Simulation summary

When A-site-ordered spinel Cr4InCuSe8 (spins tetrahedral) is calculated with DFT (PBEsol), the net magnetic moment μ is 0.00 μB per atom.

We ran DFT (LDA) on XA-type CoFe2Si and found that its net magnetic moment μ is 1.17 μB per atom. As measured, it has a saturation moment per atom of 1.3 μB (polycrystal, 1.8 K, SQUID magnetometry).

We ran vdW-DF on Ni3Co4Pt in P3m1, #156 and found that its net magnetic moment μ is 1.08 μB per atom.

When W2Fe3Sb in P63/mmc is calculated with DFT (PBEsol), the net magnetic moment μ is 0.68 μB per atom.

We ran rVV10 on AlB2-type chromium diboride (-0.5% uniaxial strain along [0001]) and found that its net magnetic moment μ is 0.00 μB per atom.

We ran DFT (PBEsol) on CuNiCoZr in Pmmm, #47 (on the lattice of TiCoNiCu) and found that its net magnetic moment μ is 0.00 μB per atom.

We ran SCAN+rVV10 on TiBiF6 in R-3, #148 and found that its net magnetic moment μ is 0.12 μB per atom.

We ran revTPSS on Ir6CrTa in P4/mmm, #123 and found that its net magnetic moment μ is 0.18 μB per atom.

We ran DFT (LDA) on PtCoRhTa in Pmmm, #47 (+1% uniaxial strain along [001]) and found that its net magnetic moment μ is 0.05 μB per atom.

We ran DFT (r2SCAN) on MnAl in P4/mmm, #123 (+1.2% biaxial strain in the (001) plane) (remark: not the ground state) and found that its net magnetic moment μ is 0.00 μB per atom.

We ran TM on Pt2CoFe3 in P2/m, #10 (-3.6% biaxial strain in the (010) plane) and found that its net magnetic moment μ is 1.83 μB per atom.

When cubic BaFeO3 in Pm-3m is calculated with r2SCAN+SOC, the net magnetic moment μ is 0.80 μB per atom. Experiment gives it a saturation moment per atom of 0.7 μB (cubic perovskite, powder, in a saturating field, magnetisation).

We ran DFT (PBEsol) on VW2Se4Te2 in P3m1, #156 (-3% biaxial strain in the (0001) plane) and found that its net magnetic moment μ is 0.10 μB per atom.

When YFO in P4mm, #99 is calculated with BEEF-vdW (remark: not the ground state), the net magnetic moment μ is 0.95 μB per atom.

We ran rVV10 on NiCo4Fe in P6/mmm, #191 and found that its net magnetic moment μ is 1.63 μB per atom.

When Ni9LaMg2 in R-3m, #166 is calculated with LDA (VWN) (remark: doubtful), the net magnetic moment μ is 0.00 μB per atom.